At the r²SCAN+U level, Li7W5O16 in P1 shows a cell volume per atom of 11 Å3/atom.

At the r2SCAN level, beta-Si₃N₄ shows a cell volume per atom of 10 Å3/atom. When it is measured, the volume is 10.42 Å³/atom (diffraction).

At the r2SCAN level, MgGa₂GeN₄ in Pmn2₁, No. 31 shows a formation enthalpy of -0.7 eV/atom.

At the r2SCAN level, Hf₃InN in Pm3̄m, No. 221 shows a total magnetic moment per atom of 0.0 Bohr magnetons per atom.

At the r2SCAN level, the (1 1 2) facet of NdRhIn₂ in Cmcm, No. 63 shows an E_vac − EF of 3.9 eV.

According to r²SCAN+rVV10, the (011) surface of K2TeI6 in P21/c has a surface energy of 0.2 J/m².

According to r2SCAN, NaGaSi₂O₆ in C2/c, No. 15 has a total magnetic moment per atom of 0.0 Bohr magnetons per atom.

According to r2SCAN, Si₃P₄ in I4̄2m, No. 121 has a bulk elastic modulus of 71 GPa.

At the PBEsol level, MnFe2B4 in Immm shows a bulk elastic modulus of 305 GPa.

According to r2SCAN, Ta4Fe3Os in Pmmm (no spin) has a calculated VBM–CBM gap of 0.0 eV.

At the r2SCAN level, KSi₂O₄(OH) in C2/m, No. 12 shows a cell volume per atom of 14 Å3/atom.

At the r2SCAN level, Dy₂Al₃Si₂ in C2/m, No. 12 shows a formation enthalpy of -0.6 eV/atom.

At the r2SCAN level, the (112̄0) facet of Hf₃Nb₂Ga₃ in P6₃/mcm, No. 193 shows a surface energy of 2.4 J/m².

According to r2SCAN, BaSr5O6 in C2/m has a bulk elastic modulus of 89 GPa.

According to r²SCAN+rVV10, CaBi₂O₄ in C2/m, No. 12 has a total magnetic moment per atom of 0.0 Bohr magnetons per atom.

According to r2SCAN, Ag₃Ni₄ScO₁₂ in Im3̄, No. 204 has a crystal density of 6.81 g/cm³, an E_hull (compound itself excluded from the hull) of 83 meV atom⁻¹, an atomisation energy per atom of 4.30 eV/atom and a total density of states (TDOS) at EF of 0.15 per eV per atom.